- Y2GeI2 [R-3m]: r2SCAN+D4 cell volume per atom 33.0 Å³/atom
- CaNb2O4 [Pbcm]: r2SCAN meta-GGA cell volume per atom 12.6 Å³/atom [expt.: volume = 12.55 Å³/atom (diffraction)]